First-principles data

BaSrHfPbO₆ (Pmmm, No. 47) by HSE06@PBE -> calculated E_gap 3.3 eV
ZrGeO₄, (001)-cut slab, about 11 Å thick, with S for the outermost O by PBEsol -> calculated E_gap 1.1 eV
HfTa₂O₆(101̄0) surface (P3̄m1, No. 164), 6.3 Å film by r2SCAN -> calculated E_gap 0.2 eV
La₂TaNbO₈ (P2, No. 3) by HSE06 -> calculated E_gap 5.0 eV
YPt₂Ga₂(100) surface (I4/mmm, No. 139), 4.1 Å film by PBE -> calculated E_gap 0.0 eV
W₂MoS₆ (Cm, No. 8), 2D slab, 2 layers by PBE+D3(BJ) -> calculated E_gap 1.3 eV
InSb, (110)-cut slab, about 9 Å thick, with As for the outermost Sb by r2SCAN -> calculated E_gap 0.8 eV
CdGeBr₆ (R3, No. 146), 2D slab, 2 layers by HSE06@PBE -> calculated E_gap 2.5 eV
In₂AlSb₃(112̄0) surface (P3m1, No. 156), 6.8 Å film by PBE0@PBE -> calculated E_gap 1.2 eV
YNi₂B₂C(100) surface (I4/mmm, No. 139), 5.3 Å film by PBE -> calculated E_gap 0.0 eV; vs lab value: bulk YNi2B2C (I4/mmm): band gap 0 eV (a metal, no gap)
GaSb (I4̄m2, No. 119) by r2SCANh+D4 -> calculated E_gap 0.5 eV; vs lab value: GaSb (zincblende, F-43m): band gap 0.7 eV (300 K)
ordered Hg₀.₅Zn₀.₅S(112̄0) surface (P3m1, No. 156), 5.9 Å film by HSE06@PBE -> calculated E_gap 2.8 eV
RhAl₃(111) surface (Pm3̄m, No. 221), 17.7 Å film by PBEsol -> calculated E_gap 0.0 eV
Hf₂CSi(100) surface (Pmn2₁, No. 31), 4.8 Å film by PBE -> calculated E_gap 0.0 eV
ordered Mg₀.₅Zn₀.₅Se, (112̄0)-cut slab, about 8 Å thick ({110} on the underlying cubic axes), with Te for the outermost Se by HSE06 -> calculated E_gap 3.2 eV
monoclinic Ga₂O₃(001) surface, 16.8 Å film by LDA -> calculated E_gap 1.3 eV; vs lab value: bulk Ga2O3 (β, C2/m): optical gap 4.7 eV (single crystal, (001) face, UV transmission)